Formula, Space group, Case, Functional, Remark, Result, expt.
Ca3Au4, R-3, "silver-on-gold substitution (AgAu) (site 1 of 3), site fraction 1/16", GAM, doubtful: it includes the strain energy of another functional's geometry, ΔE_sub 0.86 eV, -
ordered Ge0.375Si0.625, I-42m, -, hybrid DFT (HSE06), -, theoretical largest gap near E_F 1.034 eV; theoretical electronic gap between occupied and empty levels 1.034 eV, -
Ti2MnRh2AuAlGa, I212121, -, DFT (PBEsol), -, V/N 14.0 Å3/atom, -
AgScO2, C2/m, -, HSE06+BSE, -, reflectance at 589 nm 17.65 %; refractive index at 589 nm 2.449, -
MgPtSn, P-62m, "(10-10)-oriented surface, thickness t = 10.7 Å", hybrid DFT (HSE06), -, mean density of states in a window of roughly ±0.2 eV centred on E_F 0.326 states/eV per atom, -
UPt, Cmcm, "(0 0 1)-oriented surface, thickness t = 9.9 Å", DFT (PBEsol), -, work function φ 3.81 eV, -
FrLiPo, P4/nmm, "(100) surface, 12.9 Å film", PET-MAD-S 1.6 (machine-learned potential), -, surface energy per unit area 0.28 J/m2, -
Ba4PbSeI2, P2/m, "S substituting for I (site 1 of 2), 1 in 8", mBEEF, doubtful: it includes the strain energy of another functional's geometry, ΔE_sub -0.43 eV, -
CuO, P42/mmc, -, WC, -, mean density of states in a window of roughly ±0.4 eV centred on E_F 0.570 states/eV per atom, -
Ca3MgO8, R-3, -, r2SCAN+rVV10, doubtful: it includes the strain energy of another functional's geometry, enthalpy of mixing ΔH_mix from the Pa-3 end members MgO2 and CaO2 21.79 meV/atom, -
Zn3Hg4STe6, Cm, -, hybrid DFT (HSE06), -, formation energy from the elements -0.41 eV atom⁻¹, -
Li8NbO6, R-3, "sulfur-on-oxygen substitution (SO), 4.17% S-doped", DFT (r2SCAN), -, unit-cell parameter a 5.512 Å; c-axis length 15.47 Å; mean dopant–neighbour distance over the 7 closest atoms 2.280 Å; volume change per atom 3.822 %, -
triclinic BiTaO4, -, "germanium-on-tantalum substitution (GeTa) (site 1 of 2), site fraction 1/4", HISS, -, theoretical largest gap near E_F 3.437 eV; theoretical electronic gap between occupied and empty levels 1.287 eV; M_tot per cell 1 μ_B; maximum spin magnetic moment on a single atom 0.314 μ_B, "undoped BiTaO4 (P-1): band gap 2.77 eV (powder, UV-visible diffuse reflectance)"
CaPdBi, Pnma, "(1 0 0)-oriented surface, thickness t = 7.4 Å", DFT (r2SCAN), -, mean density of states in a window of roughly ±0.2 eV centred on E_F 0.552 states/eV per atom, -
Y2ZnAl, P4/mmm, "(1 1 0)-oriented surface, thickness t = 5.0 Å", hybrid DFT (HSE06), -, theoretical bandgap 0.00 eV, -
Sr2RhCuO6, -, "slab cut parallel to the (100) plane, approximately 10 Å thick, with N on the outermost O sites", hybrid DFT (HSE06), -, ionization potential (IP) 5.01 eV, -
Zr4N, Pm-3m, "neutral vacant nitrogen site (VN), supercell size: 40 atoms", vdW-DF3-opt2, -, mean density of states in a window of roughly ±0.4 eV centred on E_F 0.900 states/eV per atom, -
Al4Zr3O12, R-3, -, DFT (r2SCAN), -, V/N 10.5 Å3/atom, -
MgLa2, I4/mmm, "strontium-on-lanthanum substitution (SrLa), site fraction 1/18", hybrid DFT (HSE06), -, mean density of states in a window of roughly ±0.4 eV centred on E_F 0.975 states/eV per atom, -
NaGaO2, I-42d, "Li substituting for Na, 1 in 8", DFT (PBEsol), -, ΔE_sub -0.26 eV, -
Sr8Te3Se3, C2/m, -, PET-OMAD-S (machine-learned potential), -, formation energy from the elements -1.57 eV atom⁻¹, -
Sc2InN, P63/mmc, "(10-10)-oriented surface, thickness t = 8.4 Å", DFT (PBEsol), -, work function φ 3.49 eV, -
NbPd7, I4/mmm, "(1 0 0)-oriented surface, thickness t = 7.8 Å", r2SCAN+SOC, -, mean density of states in a window of roughly ±0.2 eV centred on E_F 0.591 states/eV per atom, -
Hf3Zr2S5Se5, Cm, "sheet, 2 layers", rev-vdW-DF2, -, orientationally averaged effective hole mass (harmonic average) 0.198 m0, -